{"compound": "the reaction Ir(MeCp)(cod)* + O* → Ir(cyclo[C(CH2)CHCHCHCH])(cod)* + OH* on Ir(211)", "system": "cod: 1,5-cyclooctadiene", "method": "RPBE//rev-vdW-DF2", "remark": "this method puts whole depositions too far uphill", "reaction energy (each species adsorbed separately) [eV]": -0.50}
{"compound": "reaction SiOCH(CH2N(CH3)2)(CH3)* → dmap* + Si* on Ni/Si-terminated NiSi(111)", "system": "dmap: 1-dimethylamino-2-propoxide", "method": "optB88-vdW//rev-vdW-DF2", "remark": "not checked against measurements", "reaction energy (each species adsorbed separately) [eV]": -0.23}
{"compound": "amorphous 3:1:1 indium-gallium-zinc oxide", "system": "In atom (bonded to 5 O; 3.70 Å from the defect) at an O vacancy (charge 0; the missing O was bonded to 2 In, 1 Ga and 1 Zn; nearest metals In at 1.4 Å, Ga at 1.7 Å, Zn at 2.5 Å, In at 2.5 Å and In at 3.7 Å)", "method": "LAK on r2SCAN geometries", "remark": "such values missed their lab check, which had only other elements; a learned potential made the glass", "quadrupole coupling C_Q of ¹¹⁵In [MHz]": 181}
{"compound": "SbO(OH)⁺ → OH⁺ + SbO (gas phase)", "method": "ωB97M-V//ωB97X-D3(BJ)", "remark": "not checked against measurements", "dissociation energy at 0 K [eV]": 6.94}
{"compound": "TiBaO₃", "space_group": "P4mm", "system": "tetragonal perovskite structure, in shear on (010) along [100], other stresses relaxed", "method": "RPBE", "remark": "in r2SCAN the structure is unstable, or nearly so, even before it's strained", "true shear stress (at 15.8% shear strain) [GPa]": 13.6, "true shear stress (at 17.5% shear strain) [GPa]": 14.6, "true shear stress (at 21% shear strain) [GPa]": 15.9, "true shear stress (at 24.5% shear strain) [GPa]": 16.4, "true shear stress (at 28% shear strain) [GPa]": 16.2, "true shear stress (at 31.5% shear strain) [GPa]": 15.8}
{"compound": "the gas-phase dissociation SiCl2(OH) → SiCl2 + OH", "method": "CCSD(T)//ωB97X-D3(BJ)", "remark": "not checked against measurements", "bond dissociation energy at 0 K [eV]": 3.54}
{"compound": "unsupported (0001) nanosheet of 4 cation layers taken from the wurtzite polymorph of GaN (P6_3mc)", "system": "bare, faces named by its polarization as cut", "method": "r2SCAN+rVV10", "remark": "not checked against measurements; the film left that phase as it relaxed, and what it became depends on the search", "excess energy per surface area (mean of both faces, relative to the crystal) [J/m²]": 2.679, "energy relative to the bulk wurtzite (P63mc) phase [meV per cation]": 734.3, "vacuum level at the polarization's positive face minus that at its negative face [eV]": 0.01}
{"compound": "clean RuAl(110) surface", "system": "surface Ru atom (bonded to H, 6 Al and 4 Ru; level with the adsorbate-free surface's top heavy atom; one of 2 alike) beside reacted HBr (split into Br (on Al and Ru) and H (on Ru)), adsorbate coverage of 1.00 per nm²", "method": "r2SCAN on r2SCAN+rVV10 geometries", "remark": "other products may be lower", "Bader charge of Ru (ground state) [e]": -1.59, "Bader charge of Ru (with the core hole, counting its charge) [e]": -1.46}
{"compound": "W4 cluster adsorbed on clean AlN(101̄0)", "system": "lowest-lying isomer found, unreacted with the support", "method": "r2SCAN+rVV10", "remark": "this method missed its lab check", "binding energy per atom against isolated adatoms (positive if bound) [eV]": 2.04, "energy to detach one atom as an isolated adatom [eV]": 2.55, "energy per atom relative to the bulk metal [eV]": 3.03, "binding energy per atom against free atoms (positive if bound) [eV]": 5.32, "energy to split into adsorbed clusters of 2 and 2 atoms [eV]": 2.30}
{"compound": "SiCl adsorbed on Si-terminated IrSi(011) (axes b < a < c)", "method": "optB88-vdW//rev-vdW-DF2", "remark": "the same calculation in rev-vdW-DF2 missed its lab check", "formation energy (against SiH4(g), HCl(g) and H2(g)) [eV]": -1.80}
{"compound": "gas-phase dissociative ionization e⁻ + OsMe2 → OsMe⁺ + CH3 + 2 e⁻", "method": "r2SCAN-D4//ωB97X-D3(BJ)", "remark": "not checked against measurements", "thermochemical threshold energy at 0 K [eV]": 10.50}
{"compound": "the gas-phase dissociative electron attachment e⁻ + Si(CF3)F2 → SiF2 + CF3⁻", "method": "CCSD(T)//ωB97X-D3(BJ)", "remark": "not checked against measurements", "thermochemical threshold energy at 0 K [eV]": -0.37}
{"compound": "gas-phase ion-pair dissociation e⁻ + WFCl → WCl⁺ + F⁻ + e⁻", "method": "B2GP-PLYP-D3(BJ)//ωB97X-D3(BJ)", "remark": "not checked against measurements; a ground state's spin is unsure", "thermochemical threshold energy at 0 K [eV]": 10.64}
{"compound": "clean tungsten (110) surface", "system": "reaction Mo(PhEt)2 → C16H19Mo* + H* (by C-H scission; Mo(PhEt)2 = bis(ethylbenzene)molybdenum) at a full inhibitor layer of 3-hexyne (bound by hexyne → C6H9* + ½ H2; 3.4 per nm²), less one molecule per cell,, cell footprint 1.48 nm², gas pressure set to 10 Pa", "method": "transition-state theory on optB88-vdW//r2SCAN+rVV10", "remark": "not checked against measurements; a structure isn't fully relaxed; with estimated vibrations", "log10 of the reaction probability per collision (250 °C)": -1.9}
{"compound": "amorphous In-Ga oxide (In:Ga = 1:1)", "system": "In atom (with a share of the trapped electrons; neighbours O at 2.08, 2.14, 2.17 and 2.50 Å; nearest metal Ga at 2.55 Å; 2.19 Å from the defect) at an O vacancy (charge 0; the missing O was bonded to 1 In and 2 Ga; nearest metals Ga at 1.6 Å, In at 2.2 Å, Ga at 3.1 Å, Ga at 3.7 Å and In at 3.8 Å)", "method": "LAK on r2SCAN geometries", "remark": "such values missed their lab check, which had only other elements; a learned potential made the glass", "quadrupole coupling C_Q of ¹¹⁵In [MHz]": -350, "field-gradient asymmetry η": 0.12}
{"compound": "gas-phase DEA reaction AsO₂H + e⁻ → As(O)H + O⁻", "method": "CCSD(T)//ωB97X-D3(BJ)", "remark": "not checked against measurements", "thermochemical threshold energy at 0 K [eV]": 2.27}
{"compound": "reaction CF₃SH(g) → CF₂SH(g) + F(g)", "system": "parent molecule: trifluoromethanethiol", "method": "B2GP-PLYP-D3(BJ)//ωB97X-D3(BJ)", "remark": "not checked against measurements", "bond dissociation energy at 0 K [eV]": 5.06}
{"compound": "bare Ag(111) substrate", "system": "ordered monolayer of the phosphonic acid C4H11O3P (R-PO(OH)2 → RPO3H* + ½ H2, R = butyl), 4.63 molecules/nm², 1 per cell", "method": "r2SCAN+rVV10 on rev-vdW-DF2 geometries", "remark": "not checked against measurements", "reaction energy per molecule (from the uncoated surface and the gas, negative if favourable) [eV]": -1.59, "work function of the uncoated surface [eV]": 4.53}
{"compound": "GeSi₃", "space_group": "P4̄m2", "system": "Ti interstitial, atomically ordered alloy, growth limit most favourable to defect formation, titanium chemical potential of -1.66 eV measured from the element", "method": "r2SCAN with HSE06 band edges", "remark": "a lower state may be missing; the defect may not keep this charge in a larger cell; an unsure finite-size correction; not checked against measurements", "formation energy with Fermi level at valence band top (charge +3) [eV]": 2.53}
{"compound": "clean copper (111) surface", "system": "reaction [C2H3O2]* + HfCl4 → Cl* + [C2H3O2]HfCl3* at a full inhibitor layer of acetic acid (bound by AcOH → C2H3O2* + ½ H2; 6.7 per nm²), less one molecule per cell,, A = 1.48 nm² per cell", "method": "optB88-vdW//r2SCAN+rVV10", "remark": "not checked against measurements; a higher saddle may lie on the way; from a constrained structure, not a true saddle", "transition-state energy (relative to the separated reactants) [eV]": -1.55, "activation barrier (from the adsorbed state) [eV]": 0.53}
{"compound": "adsorbate-free α-Al₂O₃(0001)", "system": "etch step NF3(g) → F (on 1 Al) + NF2 (on 1 O) (NF3 breaking its N-F bond), surface area of 1.37 nm² per cell", "method": "RPBE//r2SCAN+rVV10", "remark": "not checked against measurements", "adsorption energy before reaction (negative if bound) [eV]": -0.05, "reaction energy (from the separated reactants to the product) [eV]": -1.12}
{"compound": "β-Si₃N₄", "method": "rev-vdW-DF2", "remark": "has imaginary modes", "volume [Å³ per atom]": 10.5, "experiment": "volume 10.39 Å³/atom (200 K, diffraction)"}
{"compound": "the aqueous cleavage of the Sn-O bond of Sn(OH)3-OSn(OH)3 (a cluster model of SnO2) by H2SO4", "system": "3 further explicit waters, etchant at 1 mol/L, its parts already together, a path on which the metal first binds the new group", "method": "ωB97M-V/SMD//B3LYP-D4", "remark": "this method missed its lab check; the metal has fewer neighbors than in many solids, so may react far more easily than its film; the metal may hold too few waters; ωB97M-V's barriers on metals are below measured ones; forms with a further bridge, which can be much lower, were left out", "Gibbs energy barrier at 25 °C (largest rise from the reactants or any minimum reached first) [kJ/mol]": 53.9, "log10 of the Eyring rate per bond in s⁻¹ (25 °C, 1 mol/L of preassociated etchant)": 3.4}
{"compound": "CH3NC(CH3)NCH adsorbed on Co(0001)", "method": "r2SCAN+rVV10//rev-vdW-DF2", "remark": "the same calculation in rev-vdW-DF2 missed its lab check", "formation energy (against CH4(g), NH3(g) and H2(g)) [eV]": 4.67}
{"compound": "interfacial Ta in the Cu(111)/N-TiN(111) coincidence interface (N-terminated TiN)", "system": "0.66 nm² of interface per solute atom, surface cell ratio 4:3, relative rotation 30°, residual TiN strain -2.4% / -2.4%", "method": "RPBE", "remark": "the same calculation in r2SCAN missed its lab check; an idealized interface, with no sites tried inside the TiN; the two sides sheared, so it depends on the coverage", "Rice-Wang change in the work of separation per solute atom (negative if embrittling) (solute on the Cu fracture surface) [eV]": 2.67}
{"compound": "isolated neutral Fe–Ni diatomic system", "system": "pair energy minus the sum of the isolated-atom energies, lowest state found", "method": "scalar-relativistic LDA", "remark": "not checked against measurements", "interaction energy (0.6 Å apart) [eV]": 588.6, "interaction energy (0.7 Å apart) [eV]": 322.8, "interaction energy (0.8 Å apart) [eV]": 185.7, "interaction energy (0.9 Å apart) [eV]": 108.3, "interaction energy (1 Å apart) [eV]": 62.80, "interaction energy (1.1 Å apart) [eV]": 35.59}
{"compound": "bare Ru(0001)", "system": "P atom (bonded to 3 Ru of the surface) of reacted PCl3 (split into P (on Ru) and 3 × Cl (on Ru)), coverage 0.99 per nm²", "method": "PBEsol ΔSCF on r2SCAN+rVV10 geometries", "remark": "its lab check passed, but had no case like this; other products may be lower", "core-level P 2p3/2 binding energy (from the Fermi level, calibrated to one measured line) [eV]": 128.39}
{"compound": "fluorinated monoclinic ZrO2(-111), with 18.0 F per nm²", "system": "ligand transfer F* + Hacac → acac* + HF, which hands acac to a top Zr atom (originally bonded to 5 F and 3 O), 1.33 nm² cell", "method": "HSE06-D3(BJ)//r2SCAN+rVV10", "remark": "not checked against measurements; other bonds change too; the starting site has a lower form; the surface is metastable, as it has a lower form", "reaction energy (from the separated reactants to the separated products) [eV]": -0.34, "reaction energy (from the separated reactants to the adsorbed products, before desorption) [eV]": -0.99, "desorption energy of the gaseous product [eV]": 0.65}
{"compound": "reactant complex of the gas-phase oxidative addition Mo(CH2CHCH2)Cp(CO) + HCl → MoH(CH2CHCH2)CpCl(CO)", "system": "singlet state", "method": "r2SCAN-D4//ωB97X-D3(BJ)", "remark": "not checked against measurements", "enthalpy at 298 K relative to the separated reactants [kJ/mol]": -55.6}
{"compound": "initially bare m-HfO₂(1̄11) after adsorption of 5.3 HCl/nm²", "system": "surface area of 1.31 nm² per cell", "method": "r2SCAN+rVV10", "remark": "a rebuilt layer, which a real surface needn't reach", "shift of the vacuum level from the unmodified surface (against the potential deep in the slab) [eV]": 0.66}
{"compound": "acid dissociation [VOF(OH)₂] ⇌ [VO₂F(OH)]⁻ + H⁺ in water", "method": "DLPNO-CCSD(T)/CBS//B3LYP-D4 plus ωB97M-V/SMD solvation with no outer waters and a literature proton hydration energy", "remark": "the same calculation in ωB97M-V/SMD missed its lab check; the method's mean absolute error on like measurements is 4.4 log units; a large T1 diagnostic", "pKa at 25 °C": -2.5}
{"compound": "the reaction SiCl3F* → SiCl3* + F* on Si-terminated C54-TiSi2(111)", "method": "harmonic transition-state theory on RPBE//rev-vdW-DF2", "remark": "DFT didn't follow the whole path; the reactant is unbound in this method, so this means little", "log10 of the forward rate constant in s⁻¹ (200 °C)": 1.6, "log10 of the forward rate constant in s⁻¹ (300 °C)": 3.4, "log10 of the forward rate constant in s⁻¹ (400 °C)": 4.7}